Calculations on the simple cubic germanium (001) surface (film thickness 13.5 Å) with LDA yield a vacuum work function of 4.62 eV. In experiments on Ge (diamond, Fd-3m), the work function is 4.7 eV ((001) face, UPS).
Calculations on Cd substituting for Ga in GaF3 [R-3c] (1 in 8) with HSE06 yield a calculated largest gap near E_F of 6.337 eV, a calculated E_gap (HOMO-LUMO) of 0.000 eV, a total magnetic moment per cell of 1 μ_B and a max. atomic spin moment m_s of 0.203 μ_B. In experiments on undoped GaF3 (rhombohedral, R-3c), the band gap is 9.6 eV.